| compound | space group | case | functional | calculated band-gap energy [eV] | measured |
|---|---|---|---|---|---|
| Pb2ZrNbO6 | No. 123 | [001] axis strained uniaxially by +3% | GGA-PBEsol | 0.00 | - |
| Ba2InSbSe5 | No. 36 | [001] axis strained uniaxially by +0.75% | PBE+D3(BJ) | 0.80 | unstrained Ba2InSbSe5 (Cmc21): band gap 1.92 eV (powder) |